Simulation summary

When zircon-type ScVO4 (I41/amd) is calculated with r2SCAN meta-GGA, the V/N is 12 Å³/atom. In experiments on it, the volume is 11.72 Å³/atom (diffraction).
We ran HSE12s on Ca$_2$ZrSnN$_4$ (P2/m) (under 4 GPa) (remark: without LO-TO splitting) and found that its top zone-centre optical mode is 667 1/cm.
When gudmundite (FeSbS) is calculated with r2SCAN meta-GGA, the computed lowest direct band-gap energy E$_{dir}$ is 0.869 eV.
We ran rigid-ion Morse (force field) on ZrGeO$_4$ (I4$_1$/a) (under 10 GPa) and found that its minimum optical phonon frequency ω$_{min}$ at the Γ point (imaginary modes negative) is 172.4 1/cm.
When SiP (P6$_3$mc) is calculated with RPA@r2SCAN, the total-energy difference E − E_R$\bar{3}$m is 287.4 meV atom⁻¹.
We ran DFT (PBEsol) on Ga$_2$ZnGeN$_4$ (I$\bar{4}$) and found that its computed electronic band gap is 1.5 eV. In experiments on Ga2ZnGeN4 (alloy, P63mc), the band gap is 3.02 eV.
When Fe$_3$Ni$_4$Ga (P4/mmm) is calculated with r2SCAN meta-GGA, the ρ is 8.581 g/cm3, the mean nearest-neighbour distance is 2.502 angstrom, the cell length a is 3.634 angstrom, the c is 6.918 angstrom and the average distance from the Ni site to its 14 nearest neighbors is 2.662 angstrom.
We ran vdW-DF3-opt1 on Sc$_2$PbTiO$_6$ (R3) (remark: without LO-TO splitting) and found that its top zone-centre optical mode is 680 1/cm.